DFT results

1. Fe2BP3O12 in P6_3/m: BLYP length of lattice vector a 8.246 Å, cell length c 7.600 Å; vs measured: a = 8.035, c = 7.416 Å (293 K, diffraction)
2. C15 ZrFe2 in Fd-3m: r2SCAN+D3 heat of formation -0.21 eV/atom; vs measured: formation enthalpy = -75 kJ/mol, or -0.259 eV per atom (give or take 0.021, at 298 K, from a review of thermodynamic studies)
3. BaLa2In2Se7 in Pbam, r2SCAN+rVV10 optimized structure: G₀W₀@r2SCAN, plus r2SCAN's shift by spin-orbit coupling calculated smallest valence-to-conduction band separation at the same k-point 1.82 eV
4. BaV2O5(SeO3) in Pnma, using the r²SCAN-relaxed structure: DFT-HSE06 calculated smallest valence-to-conduction band separation at the same k-point 3.32 eV; vs measured: band gap = 2.13 eV (powder, UV-vis diffuse reflectance)
5. spinel mercury thiochromite: revPBE+D3 (remark: D3 may have made this false; without LO-TO splitting) highest optical phonon frequency at Γ 386 cm⁻¹
6. A15 Ti3Ir: BEEF-vdW length of lattice vector a 5.018 Å; vs measured: a = 5.007 Å (Cr3Si type (A15))
7. CaF2-type cobalt disilicide: DFT-r2SCAN cell volume per atom 12.5 Å³/atom; vs measured: volume = 12.87 Å³/atom (diffraction)
8. HgIn2S4 (mercury thioindate) in Fd-3m, using the r²SCAN-relaxed structure: G₀W₀@r2SCAN calculated smallest valence-to-conduction band separation at the same k-point 1.81 eV; vs measured: smallest direct gap = 1.75 eV (optical reflection)